Hf2ZrS6, ultrathin sheet; HSE06@PBE; theoretical band gap: 2.09 eV
Ti8Si5Ge3 (space group C2/m); RPBE (remark: doubtful: the average over energy may be far from the value at the Fermi level itself, and can even change the other way); D(E) averaged from about 0.4 eV below to about 0.4 eV above EF: 0.590 states/eV per atom
HfTi2O6 (space group P-3m1); PBEsol; heat of formation: -3.11 eV/atom
Cd2K4CS2 (space group P4/mmm), at p = 1.5 GPa; PBE; unit-cell parameter a: 4.887 Å; c lattice constant: 9.808 Å; crystallographic density Dx: 3.242 g/cm³; mean distance to the closest neighbouring atom: 2.848 Å
NbTaO5 (space group C2/m), +2% strain applied along the [010] axis; PBE0@PBE; theoretical band gap: 4.24 eV
NiZrSi2 (space group Pmn2_1), +0.8% equibiaxial strain in (001); MACE-MPA-0 (machine-learned potential); average volume per atom: 14.4 Å³ per atom
ZrGe2SiS8 (space group C2/m); r2SCAN (remark: doubtful: it includes the strain energy of another functional's geometry); heat of formation: -0.51 eV/atom
ThMn12-type Fe11TiSm (space group Imm2); PBE; heat of formation: -0.05 eV/atom
cubic hafnium oxide; PBEsol; CBM effective mass: 0.80 m0
rubidium graphite (space group P6/mmm), -1% equibiaxial strain in (0001); PBEsol; average volume per atom: 13.0 Å³ per atom
SnSi2C3 (space group Cm); r2SCAN; directionally averaged hole effective mass (harmonic mean): 0.439 m0
Mg6ZnO7 (space group R-3m); HSE06+D4; theoretical min. direct gap: 5.406 eV
ordered Ta0.75Nb0.25S2 (space group Imm2); PBE+D3(BJ) (remark: doubtful); D(E) averaged from about 0.4 eV below to about 0.4 eV above EF: 0.625 states/eV per atom
PbSi2C2Sn (space group P3m1); PBEsol; D(E) averaged from about 0.2 eV below to about 0.2 eV above EF: 0.284 states/eV per atom
Al2SeS (space group Pmn21); MACE-MPA-0 (machine-learned potential) (remark: doubtful: it relaxed to a cell whose proportions differ from the given one's by over 8%); shear modulus (VRH average): 16.37 GPa; Hill Young's modulus EH: 43.39 GPa; ν (Hill average): 0.325; longitudinal acoustic velocity (polycrystalline average): 4.819 km/s; transverse wave speed cT in a polycrystalline solid: 2.452 km/s; θD from the mean sound velocity: 279.2 K
fergusonite yttrium niobate (space group C2/c), +0.75% strain applied along the [001] axis; HSE06@PBE; theoretical band gap: 5.59 eV [observed: unstrained YNbO4 (monoclinic fergusonite, C2/c): band gap 4.55 eV (powder, UV-vis diffuse reflectance)]
Al (space group Fm-3m); PBE; D(E) averaged from about 0.2 eV below to about 0.2 eV above EF: 0.388 states/eV per atom; average vF: 14.99 10⁵ m/s; shear modulus (VRH average): 32.36 GPa; Hill Young's modulus EH: 85.35 GPa; elastic modulus C11: 115.2 GPa; elastic modulus C12: 60.05 GPa [observed: shear modulus 27 GPa (fcc), Young's modulus 70 GPa (thin rod), C11 108 GPa (fcc), C12 62 GPa (fcc, single crystal, 298 K)]
NiPdGeSi (space group P4mm), +1.6% equibiaxial strain in (100); PBE; average volume per atom: 14.1 Å³ per atom
TiSiN2O (space group Cc); SevenNet-l3i5 (machine-learned potential); lowest zone-center optical phonon frequency (negative if imaginary): 130.3 cm^-1
ZrSiC2 (space group P3m1), +1% equibiaxial strain in (0001); PBEsol; unit-cell parameter a: 3.347 Å; c lattice constant: 10.97 Å; crystallographic density Dx: 4.472 g/cm³; mean distance to the closest neighbouring atom: 1.982 Å; shortest center-to-vertex distance in the Zr coordination polyhedron: 2.106 Å; d_max from Zr to its first coordination shell: 2.247 Å
Sc2GaAlO6 (space group P-6m2); B3LYP; theoretical band gap: 5.35 eV
yttrium tantalate (space group P-4m2); PBE; directionally averaged hole effective mass (harmonic mean): 1.421 m0
ordered In0.5Ga0.5Sb (space group P3m1), at p = 6 GPa; PBE+D3(BJ); theoretical band gap: 0.00 eV [observed: In0.5Ga0.5Sb (alloy, F-43m) at ambient pressure: band gap 0.34 eV]
Ni5Pt (space group P2/m), +2.25% strain applied along the [010] axis; MEAM (force field); average volume per atom: 11.8 Å³ per atom